SnPtS4 (space group P2/m), -0.5% biaxial strain in the (100) plane by PBE+D3(BJ) -> energy relative to the unstrained structure 0.550 meV/atom, mean in-plane normal stress in the tension-positive convention -0.878 GPa
NbMo3C2N2 (space group Pm), -0.8% biaxial strain in the (010) plane by LAK -> calculated band gap 0.00 eV
CrF₆KNa (space group P6₃mc, no. 186) by DFT (r2SCAN) -> highest spin moment of any atom 1.950 μB
Cl₁₂Cs₄SnTi (space group P4/mmm, no. 123) by DFT-PBEsol -> unit-cell edge length a 7.259 Å, c 10.25 Å, calculated density 3.455 g cm⁻³, mean nearest-neighbour distance 2.666 Å, minimum distance from Cs to its nearest neighbors 3.612 Å, longest Cs bond length in the first coordination shell 3.650 Å
TiNbCo4 (space group F-43m) by DFT-PBE (remark: doubtful: it includes the strain energy of another functional's geometry) -> formation enthalpy -0.19 eV/atom
NaCl-type HK by DFT-PBE -> bulk elastic modulus 14 GPa [observed: bulk modulus 15.6 GPa (powder, high-pressure X-ray diffraction)]
lonsdaleite (C), under 6 GPa by DFT-PBEsol -> me* 0.37 m_e [observed: C (diamond, Fd-3m) at ambient pressure: electron mass 0.386 m_e (single crystal, conductivity, time-resolved cyclotron resonance)]
MgCl2, sheet, on the lattice of MgBr2 by HSE06@PBE -> calculated band gap 6.96 eV